Simulation summary

LDA run on CrGa2S4 in P-3m1, +1.5% biaxial strain in the (0001) plane finished: net magnetic moment = 0.48 μB/atom
HSE06 run on rhombohedral Al2CO (aluminum monoxycarbide) in No. 166, ε_biax = +1% in the (11-20) plane finished: lowest optical phonon at the zone centre (negative if imaginary) = 150.2 cm⁻¹
r2SCAN run on cubic Al2CuPd in No. 225 (remark: without LO-TO splitting) finished: highest zone-center phonon frequency = 291 cm-1
MACE-MPA-0 (machine-learned potential) run on CsO3Cl in P21/m finished: volume = 24.0 Å³/atom; vs lab value: CsO3Cl (R3m): volume = 19.67 Å³/atom (298 K, diffraction)
r2SCAN run on orthorhombic Rh3PdTi4La2 in No. 38 finished: mean distance from Pd to its 5 nearest neighbours = 2.619 Å
RPA@r²SCAN run on Nb3Ru in Immm finished: formation energy = -0.21 eV/atom
r2SCAN run on orthorhombic BiInCdMg in No. 47 (remark: doubtful) finished: energy of mixing from Mg2InBi and Cd2InBi in the P4/mmm structure = -14.57 meV/atom
HSE06 run on In3GaSb4 in P-4m2 finished: theoretical smallest direct gap = 0.265 eV, shear modulus (Hill average) = 25.61 GPa, Young's modulus (Hill average) = 64.76 GPa, elastic constant C11 = 84.18 GPa, elastic constant C12 = 18.73 GPa, elastic constant C13 = 34.04 GPa
r2SCAN run on rhombohedral ZnCdMg2Te4 in No. 160 finished: volume = 26.1 Å³/atom
r2SCAN run on tetragonal ZnAgCuSiTe4 in No. 82 finished: hole mass (harmonic mean over directions) = 0.180 m_e
PET-OMAD-S (machine-learned potential) run on PdAs2 in Pa-3 finished: shear modulus (Hill average) = 55.04 GPa, Young's modulus (Hill average) = 143.1 GPa, elastic constant C11 = 214.9 GPa, elastic constant C12 = 71.16 GPa, elastic constant C44 = 45.99 GPa, highest zone-centre vibration of the computed cell = 257.9 cm⁻¹
MN12-SX run on orthorhombic ZnMgO2 in No. 59, ε_biax = +3% in the (100) plane finished: theoretical smallest direct gap = 4.440 eV; vs lab value: ZnMgO2 (alloy, P63mc): band gap = 4.5 eV (film)
r2SCAN run on cubic InCuPtSc in No. 216 finished: lowest optical phonon at the zone centre (negative if imaginary) = 79.37 cm⁻¹
LDA run on tetragonal AgAuZr2 in No. 123, cell parameters taken from Zr2AuZn finished: theoretical band gap = 0.00 eV
r2SCAN run on tetragonal ZnMgS2 in No. 122, external pressure of 2 GPa finished: static dielectric constant = 7.1
PBEsol run on orthorhombic FeScO3 in No. 38 (remark: not the ground state; without LO-TO splitting) finished: highest zone-center phonon frequency = 649 cm-1
PBEsol run on tetragonal TaGe2 (tantalum digermanide) in No. 140 finished: theoretical band gap = 0.00 eV; vs lab value: TaGe2 (C40, P6222): band gap = 0 eV (a metal, no gap)
PBEsol run on wolframite-type gallium tantalate, ε_biax = -2.4% in the (001) plane finished: volume = 10.3 Å³/atom
PBEsol run on SrInO6I in P312 finished: static dielectric constant = 9.6
PBEsol run on orthorhombic CaSr2BaS4 in No. 65 finished: mean electronic relative permittivity = 5.030, long-wavelength refractive index (mean over directions) = 2.243
r2SCAN run on tetragonal AlInPd2 in No. 123 finished: lattice constant a = 3.068 Å, lattice constant c = 6.730 Å, density = 9.297 g/cm³, mean distance to the nearest neighbour = 2.683 Å
HSE06 run on CaNiSn in P4/nmm finished: volume = 22.7 Å³/atom
PET-MAD-S 1.6 (machine-learned potential) run on orthorhombic Sn2Pb3Se2Te3 in No. 44 finished: formation energy = -0.47 eV/atom
r2SCAN run on hexagonal Al2PtHf6 in No. 189, external pressure of 4 GPa finished: volume = 19.6 Å³/atom